formula & space group & system & method & remark & top zone-centre optical mode [1/cm] & measured \\
\hline
Ti2AlC & R-3m, no. 166 & -1.5% (11-20) biaxial strain & HISS & without LO-TO splitting & 711 & - \\
stannite Cu2CdSnSe4 & I-42m & -3.6% biaxial strain in the (100) plane & GGA-PBEsol & without LO-TO splitting & 231 & - \\
TiGe & Cmcm, no. 63 & - & HSE & without LO-TO splitting & 310 & - \\
KAlSi & P63/mmc & - & PET-OMat-S+D3(BJ) (machine-learned potential) & without LO-TO splitting & 442 & - \\
HfS2 (hafnium disulphide) & C2/m, no. 12 & - & GGA-PBEsol & without LO-TO splitting & 401 & HfS2 (1T, P-3m1): highest zone-centre phonon = 337.4 cm⁻¹ (single crystal, 300 K, Raman scattering) \\
2H-silicon & - & - & EDIP (force field) & without LO-TO splitting & 624 & highest zone-centre phonon = 516 cm⁻¹ (4-layer polytype, powder, Raman at room temperature) \\
BeCdGe2As4 & I-4, no. 82 & -1% strain applied along the [001] axis & HSE & without LO-TO splitting & 481 & - \\
In6As5N & P31m, no. 157 & under biaxial strain of +1% in the (10-10) plane, other dimensions fixed & GGA-PBEsol & without LO-TO splitting & 464 & - \\
BiSbSTeSe & Cm, no. 8 & -1% (100) biaxial strain & rVV10 & without LO-TO splitting & 221 & - \\
Fe3PdC & Pm-3m & - & HISS & without LO-TO splitting & 740 & - \\
cinnabar (mercuric sulfide) & - & +1.5% shear, axes [0001] and [1-100] & DFT-LDA & without LO-TO splitting & 308 & unstrained HgS (cinnabar, P3121): highest zone-centre phonon = 347.6 cm⁻¹ (powder, Raman spectroscopy) \\
Ti4Ta4SiGe3 & Amm2 & - & MACE-MPA-0 (machine-learned potential) & without LO-TO splitting & 343 & - \\
Pd2PtSn & P4/mmm & -3% biaxial strain in the (001) plane & vdW-DF2 & without LO-TO splitting & 174 & - \\
Cs2PuCl6 (dicesium plutonium hexachloride) & P-3m1, no. 164 & +1.6% (11-20) biaxial strain & GGA-PBEsol & without LO-TO splitting & 288 & - \\
CuAuSn & I4/mmm, no. 139 & +1.5% strain applied along the [110] axis & GGA-PBEsol & without LO-TO splitting & 183 & - \\
BaSr2ZrAl2O9 & P-3m1, no. 164 & -0.5% (0001) biaxial strain & r²SCAN & without LO-TO splitting & 782 & - \\
ordered NaIn0.5Ga0.5S2 & I-42m, no. 121 & - & HSE & without LO-TO splitting & 344 & - \\
Zr2As & P4/nmm, no. 129 & - & r²SCAN & without LO-TO splitting & 302 & - \\
CoV & Pm-3m & - & GGA-PBEsol & without LO-TO splitting & 204 & - \\
MnPdCuGe2 & I-4m2, no. 119 & - & r²SCAN & without LO-TO splitting & 311 & - \\
IrRh & P-6m2 & - & MACE-MPA-0 (machine-learned potential) & without LO-TO splitting & 221 & - \\
BaMn2Sn2 & I4/mmm, no. 139 & - & MACE-MPA-0 (machine-learned potential) & without LO-TO splitting & 167 & - \\
MgY3C & Pm-3m, no. 221 & +2% strain applied along the [110] axis & GGA-PBEsol & without LO-TO splitting & 295 & - \\
Y2In2AlN5 & R-3m, no. 166 & - & PET-OMAD-S (machine-learned potential) & without LO-TO splitting & 616 & - \\
Zr2CSi & P63/mmc, no. 194 & - & PET-OMAD-S (machine-learned potential) & without LO-TO splitting & 578 & - \\
RuO2 & P42/mnm & - & SevenNet-l3i5 (machine-learned potential) & without LO-TO splitting & 566 & highest zone-centre phonon = 716 cm⁻¹ (rutile, single crystal, B2g, highest of Raman-active modes only, Raman scattering) \\
NbMn4Cd & F-43m, no. 216 & same cell size and shape as NbMn4In & GGA-PBEsol & without LO-TO splitting & 313 & - \\
Hf2Si (dihafnium silicide) & I4/mcm, no. 140 & -2% strain applied along the [110] axis & GGA-PBEsol & without LO-TO splitting & 360 & - \\
Hf2AgIn & P4/mmm & - & HISS & without LO-TO splitting & 160 & - \\
NaAgIn2S2Te2 & C2, no. 5 & - & MACE-MPA-0+D3(BJ) (machine-learned potential) & without LO-TO splitting & 307 & - \\
Sn2C3Si3 & R3m, no. 160 & - & r²SCAN & without LO-TO splitting & 875 & - \\
Al3PAs2 & Imm2 & - & GGA-PBEsol & without LO-TO splitting & 417 & - \\